First-principles data

LiMnNiSi (space group F-43m), transition: Curie / r2SCAN linear response, Monte Carlo / T$_{C}$ (linear response) 1337 K
rhombohedral Mn$_{2}$Co$_{5}$Sb (space group R$\bar{3}$m) / DFT (r2SCAN) / ΔH$_{f}$ -0.10 eV/atom
BaNiSb (space group P-6m2) / r2SCAN+rVV10 / atomic volume 27.6 Å3/atom
orthorhombic NaHS (space group Imm2) / hybrid DFT (HSE06) / calculated min. direct gap 4.39 eV
orthorhombic Na$_{2}$FeO$_{3}$ (space group Cmc2$_{1}$) / DFT (r2SCAN) / atomic volume 13.9 Å3/atom
hexagonal GdPt$_{2}$Sn (space group P6$_{3}$/mmc) / r2SCAN+rVV10 / theoretical density 13.68 g cm⁻³ / E$_{compound}$ − E$_{competing}$ phases -21 meV atom⁻¹ / cohesive energy per atom 6.04 eV/atom / electronic DOS g(E$_{F}$) 0.45 per eV per atom
defect chalcopyrite CdAl$_{2}$Se$_{4}$ (space group I$\bar{4}$) / an optimally tuned hybrid (PBE-based) / SR exact-exchange weight from optimal tuning 35.9 % / spread of the Wannier function used for tuning 2.66 Å²
tetragonal CsNaSe (space group P4/nmm) / G0W0@r2SCAN, before the exciton / calculated E$_{g}$ (G0W0, no excitonic correction) 4.04 eV
tetragonal Cu$_{3}$MgS$_{4}$ (space group P$\bar{4}$m2) / r2SCAN+rVV10 / net magnetic moment μ 0.00 μB/atom
LuYF6 (space group P-1) / hybrid DFT (HSE06) / calculated electronic band gap 10.48 eV
calcite-type MnCO3 / r2SCAN+U / atomic volume 10.3 Å3/atom; vs experiment: volume 10.29 Å³/atom (295 K, diffraction)
monoclinic LiBC$_{2}$O$_{6}$ (space group C2) / r2SCAN+D4 / net magnetic moment μ 0.00 μB/atom
tetragonal RbNaCdTe$_{2}$ (space group I$\bar{4}$m2) / HSEsol / atomic volume 33.9 Å3/atom
Ti3KCl6 (space group P-31m) / r2SCANh / calculated min. direct gap 0.70 eV / theoretical density 2.54 g cm⁻³
tetragonal LiCa$_{2}$Zn (space group P4/mmm) / DFT (r2SCAN) / ΔH$_{f}$ -0.13 eV/atom
monoclinic Cs$_{3}$BiCl$_{6}$ (space group P2$_{1}$/c) / DD-RSH-CAM with spin-orbit coupling / calculated electronic band gap 5.63 eV
monoclinic EuTiBO$_{5}$ (space group C2/c) / the free ion's multiplets / effective magnetic moment of the free f ion at room temperature 3.1 μB
orthorhombic W$_{3}$CoB$_{3}$ (space group Cmcm) / DFT-PBE / theoretical density 14.70 g cm⁻³ / E$_{compound}$ − E$_{competing}$ phases -11 meV atom⁻¹ / cohesive energy per atom 7.44 eV/atom / electronic DOS g(E$_{F}$) 0.41 per eV per atom
monoclinic Cs$_{3}$HoTe$_{3}$ (space group C2/m) / DFT-PBE / atomic volume 54.9 Å3/atom
triclinic Hf$_{7}$O$_{11}$N$_{2}$ (space group P1) / DFT-PBE / theoretical density 10.31 g cm⁻³ / E$_{compound}$ − E$_{competing}$ phases 66 meV atom⁻¹ / cohesive energy per atom 7.57 eV/atom
trigonal RbVWBr$_{6}$ (space group P3m1) / DFT (r2SCAN) / net magnetic moment μ 0.00 μB/atom
cubic LiNiAlSi (space group F$\bar{4}$3m) / DFT-PBE / ΔH$_{f}$ -0.38 eV/atom
monoclinic P$_{2}$BrCl$_{7}$ (space group Cm) / r2SCAN+D4 / atomic volume 29.1 Å3/atom
tetragonal NaLiMg$_{2}$N$_{2}$ (space group P4/nmm) / DFT (r2SCAN) / ΔH$_{f}$ -0.55 eV/atom
double perovskite Ba$_{2}$ZnUO$_{6}$ / DFT (r2SCAN) / ΔH$_{f}$ -3.02 eV/atom
trigonal Mg$_{2}$ZrBr$_{6}$ (space group P3m1) / rev-vdW-DF2 / theoretical density 4.42 g cm⁻³ / E$_{compound}$ − E$_{competing}$ phases 27 meV atom⁻¹
PdAu2O4 (space group I41/a) / r2SCAN+rVV10 / K$_{0}$ 50 GPa
cubic Na$_{2}$C$_{2}$ (space group Pa$\bar{3}$) / DD-r2SCANH / calculated electronic band gap 6.95 eV
hexagonal GdBeB (space group P6$_{3}$/mmc) / DFT (r2SCAN) / elastic shear modulus 71.2 GPa / E-modulus 174 GPa
monoclinic KAuI$_{3}$ (space group P2$_{1}$/c) / r2SCAN+rVV10 / ΔH$_{f}$ -0.71 eV/atom
orthorhombic BaLu$_{2}$NiO$_{5}$ (space group Immm) / DFT (r2SCAN) / ΔH$_{f}$ -3.03 eV/atom
monoclinic KNi$_{2}$TeO$_{6}$ (space group P2$_{1}$) / DFT-PBE / highest magnetic moment on any atom 1.51 μB / spontaneous magnetization 0.00 T / energy of the lowest non-ferromagnetic order relative to the ferromagnetic state -8 meV per magnetic atom